Simulation summary

When ordered In0.6Al0.4P0.2Sb0.8 [#8] (+4.5% [010]/[001] shear strain) is calculated with r2SCAN+rVV10, the calculated bandgap energy is 0.6 eV.
When cubic perovskite NbBaO3 (-1% equibiaxial strain in (110)) is calculated with DFT-r2SCAN, the calculated bandgap energy is 0.0 eV.
When Y2AsSb [P63/mmc] is calculated with DFT-HSE06, the calculated bandgap energy is 0.0 eV.
We ran DFT-PBEsol on Pd3PtCo4 [#160] and found that its calculated bandgap energy is 0.0 eV.
We ran LAK on ordered Sc0.25In0.5Ga0.25N [#65] and found that its calculated bandgap energy is 1.8 eV.
We ran rev-vdW-DF2 on MnSr2Br6 [#148] and found that its calculated bandgap energy is 2.1 eV.
Experiment gives unstrained Ta2O5 (phase not stated) a band gap of 4.0 eV (approximate). We ran DFT-HSE06 on B-Ta2O5 [C2/c] (+1% biaxial strain in the (100) plane) and found that its calculated bandgap energy is 4.7 eV.
When Ge3SeS5 [#146] is calculated with HSE06+D3(BJ), the calculated bandgap energy is 1.2 eV.
When Ag3Ca3SbP2 [#174] is calculated with DFT-r2SCAN, the calculated bandgap energy is 0.0 eV.
We ran DFT-HSE06 on CrVCaB6 [#44] (ε_biax = +1.6% in the (001) plane, all other strains zero) and found that its calculated bandgap energy is 0.0 eV.
When Ag2ZnSiSe2Te2 [C2] is calculated with DFT-HSE06, the calculated bandgap energy is 1.2 eV.
We ran DFT-HSE06 on L10 FeNi [#123] (+6.75% [001]/[110] shear strain) and found that its calculated bandgap energy is 0.0 eV.
We ran DFT-HSE06 on Zn2LuSbO6 [C2/m] and found that its calculated bandgap energy is 3.5 eV.
We ran PBEsol+DMFT on NbRu4Al3 [P4/mmm] and found that its calculated bandgap energy is 0.0 eV.
As measured, Kr (Fm-3m) has a band gap of 11.59 eV. We ran rVV10 on Kr [Im-3m] and found that its calculated bandgap energy is 6.7 eV.
We ran DFT-HSE06 on In4Cu5Pt [#156] and found that its calculated bandgap energy is 0.0 eV.
We ran DFT-PBEsol on Ca5B3O9F [Cm] and found that its calculated bandgap energy is 4.3 eV.
When Zn2Ni4Lu2La [#12] is calculated with DFT-r2SCAN, the calculated bandgap energy is 0.0 eV.
Experiment gives unstrained Co3Sn2S2 (R-3m) a band gap of 0 eV (metallic, no gap). We ran vdW-DF2 on Co3Sn2S2 [R-3m] (-0.5% biaxial strain in the (10-10) plane) and found that its calculated bandgap energy is 0.0 eV.
When SrSn2NiF8 [P2/m] (on the lattice of SrCo2NiF8) is calculated with PBEsol+DMFT, the calculated bandgap energy is 3.1 eV.
When a sheet of NbSe2Cl2 (-1% uniaxial strain in its plane, at right angles to a shortest lattice vector) is calculated with DFT-PBEsol, the calculated bandgap energy is 1.1 eV.
When InNi2 [#164] is calculated with DFT (LDA), the calculated bandgap energy is 0.0 eV.
When BiSF [P63mc] is calculated with DFT (LDA), the calculated bandgap energy is 1.6 eV.
We ran PBEsol+SOC on VZrHf2O8 [#111] and found that its calculated bandgap energy is 0.0 eV.
In experiments on NbCrSr2O6 (Fm-3m), the band gap is 2.36 eV (diffuse reflectance). When NbCrSr2O6 [#12] ((110)-layered antiferromagnetic order) is calculated with DFT-r2SCAN, the calculated bandgap energy is 2.1 eV.
We ran DFT-HSE06 on Sc4Ga3BN8 [#156] and found that its calculated bandgap energy is 3.0 eV.
When In5GaAlP7 [R3m] is calculated with DFT-HSE06, the calculated bandgap energy is 1.5 eV.
When ordered In0.4Al0.6As0.6Sb0.4 [#44] (+0.5% equibiaxial strain in (001)) is calculated with PBE0, the calculated bandgap energy is 1.7 eV.
We ran DFT-HSE06 on InNi [#65] (at p = 9 GPa) and found that its calculated bandgap energy is 0.0 eV.
We ran GW (G₀W₀@r2SCAN) on ZrCa2O4 [#139] and found that its calculated bandgap energy is 5.1 eV.
When Al3CrCd2O8 [#166] is calculated with PBEsol0, the calculated bandgap energy is 4.7 eV.
When C4H6I2N2Zn [#63] (at p = 2 GPa) is calculated with DFT (LDA), the calculated bandgap energy is 3.5 eV.